Simulation summary

Compound, Space group, System, Theory, Remark, Result, measured
monoclinic HfO₂, "P2₁/c, No. 14", bismuth substituting for hafnium, "the study of a defect (r²SCAN, against HSE06's band edges)", -, ΔH_f of the defect at E_F = E_VBM + E_g/2 in its most favorable growth limit 0.67 eV, -
Bi₂Ag₂La, "Cmcm, No. 63", -, r²SCAN+rVV10, -, rigidity modulus 30 GPa; modulus of elasticity 78 GPa, -
GaY₃Te₂, "Immm, No. 71", -, r²SCAN+rVV10, -, theoretical density 5.84 g cm⁻³; energy above the lowest-energy combination of other phases 19 meV per atom; cohesive energy 4.85 eV atom⁻¹; electronic DOS g(E_F) 0.25 per eV per atom, -
Bi₂O₆S, "C2/c, No. 15", germanium substituting for bismuth, "r²SCAN, against HSE06's band edges", -, donor CTL below the CB minimum 1.96 eV; acceptor charge transition level referenced to the VBM 2.07 eV; depth ΔE of the deepest defect level from the closer of E_c and E_v 1.96 eV, -
Sc7CrW12O48, P1, -, DFT-r2SCAN, the magnetic order is undecided, net magnetic moment μ 0.0 μB per atom, -
ZrBa₄N₄, "P1̄, No. 2", lanthanum substituting for barium, the study of a defect in HSE06 (with r²SCAN's lattice and size correction), -, "min(E_T − E_V, E_C − E_T) for the deepest defect level in HSE06 0.20 eV; La donor level below the conduction band minimum (HSE06) 0.20 eV", -
Ag₂BaGe₂, "I4/mmm, No. 139", -, DFT (LDA), -, rigidity modulus 39 GPa; modulus of elasticity 100 GPa, -
Cu₈Ge₃, "C2/m, No. 12", -, DFT-PBEsol, -, bulk elastic modulus 142 GPa, -
Sn₈Ga₇Pt₈Ir, "F4̄3m, No. 216", -, DFT-r2SCAN, -, calculated bandgap energy 0.0 eV, -
scheelite-type ScVO4, I41/a, -, r²SCAN+rVV10, -, bulk elastic modulus 179 GPa, "ScVO4 (zircon, I41/amd): bulk modulus = 178 GPa (300 K, high-pressure powder XRD)"
Al₂Cu₂SeS₃, "C2, No. 5", -, DFT-r2SCAN, -, "m*_DOS,e 0.27 m0; m*_DOS,h 1.28 m0; minimum interband spacing to the next-higher band over near-edge electron states 0.24 eV; smallest principal value of the conduction-band effective mass tensor 0.26 m0; heaviest principal electron mass 0.30 m0; absolute CBM offset between spin channels 0.00 eV", -
Y2MnFeO6, P21/c, -, r²SCAN+U, -, volume per atom 11 A^3/atom, -
gamma-InSe, R3m, -, "the study of doping limits (r²SCAN+rVV10, against HSE06's band edges)", -, p-type Fermi level limit above E_v -0.38 eV, -
Y2SeS, R3m, -, DFT-r2SCAN, -, rigidity modulus 48 GPa; modulus of elasticity 122 GPa, -
Ga₂CdSe₂S₂ (100) surface, "C2, No. 5", -, r²SCAN+rVV10, -, surface formation energy 0.7 J/m², -
OsY₈Si₇O₂₈, "Cm, No. 8", -, r²SCAN0, -, formation energy from the elements -3.4 eV atom⁻¹, -
Ti3O5, C2/m, (001) surface, RPBE, -, RPBE adsorption energy of H 0.357 eV, -
AuCo₁₄, "P4₂/mnm, No. 136", -, DFT-r2SCAN, -, rigidity modulus 49 GPa; modulus of elasticity 135 GPa, -
Hf6NiSb2, P-62m, -, RPBE, -, RPBE adsorption energy of H -1.108 eV, -
Sn₁₆MgCu₁₂Ca₃O₄₈, "Fmm2, No. 42", element: Mg, "harmonic phonons (r²SCAN, with PBEsol+U's Born charges)", -, "lowest optical phonon frequency ω_opt(Γ) in r2SCAN (< 0 if imaginary) 35 cm^-1; largest vibrational wavenumber at the Brillouin-zone centre (r2SCAN, LO shift omitted) 719 cm^-1; min. cell-doubling phonon freq. (r2SCAN, imaginary as negative) 38 cm^-1; r2SCAN most negative phonon frequency (0 if no imaginary modes) 0 cm^-1; maximum phonon wavenumber at the r2SCAN level 719 cm^-1; first moment of the normalized r2SCAN phonon density of states 350 cm^-1", -
Ca2Ni16Ga, R3m, -, DFT-r2SCAN, -, E_form of the lowest-energy stoichiometric antisite pair -0.11 eV, -
Hf₃CaN₄, "P6₃/mmc, No. 194", -, DFT-PBEsol, -, bulk elastic modulus 222 GPa, -
InRe4C14O14I3, C2/c, -, r²SCAN+rVV10, -, volume per atom 18 A^3/atom, volume = 19.34 Å³/atom (diffraction)
Al₄CdSb₄S, "R3m, No. 160", -, "the study of doping limits (r²SCAN, against HSE06's band edges)", -, n-type doping limit (E_CBM − E_F) 0.50 eV; p-type Fermi level limit above E_v 0.02 eV, -
NiCu3, Pm-3m, "(100) surface, no spin", DFT-r2SCAN, -, surface formation energy 2.0 J/m², -
V₅ZrC₆, "C2/m, No. 12", -, DFT-r2SCAN, -, theoretical density 6.03 g cm⁻³; energy above the lowest-energy combination of other phases 153 meV per atom; cohesive energy 6.75 eV atom⁻¹; electronic DOS g(E_F) 0.54 per eV per atom, -
SnGaF₅, "C2/c, No. 15", -, DFT-HSE06, -, calculated bandgap energy 5.0 eV, -
La2Bi4O9, C2, -, DFT-r2SCAN, -, rigidity modulus 30 GPa; modulus of elasticity 81 GPa, -
2H-TaSe₂, "P6₃/mmc, No. 194", no spin, r²SCAN+rVV10, -, formation energy from the elements -0.9 eV atom⁻¹, -
CuZr₄N₂, "I4/mmm, No. 139", -, DFT-r2SCAN, -, bulk elastic modulus 171 GPa, -
HfB, "Cmcm, No. 63", -, DFT-r2SCAN, -, theoretical density 12.19 g cm⁻³; cohesive energy 7.09 eV atom⁻¹; electronic DOS g(E_F) 0.391 per eV per atom, "HfB (cubic, Fm-3m): density = 12.8 g/cm³"
Hg₂GeSiAs₄, "I4̄, No. 82", -, "a learned potential, on slabs that it relaxed and DFT didn't", -, "average surface energy of the equilibrium crystal shape from slabs relaxed with a machine-learned potential rather than DFT 0.73 J/m²; Wulff area fraction of the main facet family from slabs relaxed with a machine-learning potential but not with DFT 21 %; flatness of the Wulff polyhedron based on surface slabs relaxed only with a machine-learned force field 1; elongation of the equilibrium crystal shape from slabs relaxed with a machine-learned potential rather than DFT 1.02; Wulff particle sphericity Ψ (surface slabs relaxed by a machine-learning force field, not DFT) 0.96", -